At the PBE level, CoGa$_3$ [Pnma] shows an atomic volume of 14.9 Å³ per atom. Experimentally, CoGa3 (P42/mnm) has a volume of 15.33 Å³/atom (diffraction). According to PBE, CsSnCl$_3$ [P6$_3$mc] has an atomic volume of 40.6 Å³ per atom. In the lab, CsSnCl3 (Pm-3m) shows a volume of 33.35 Å³/atom (diffraction).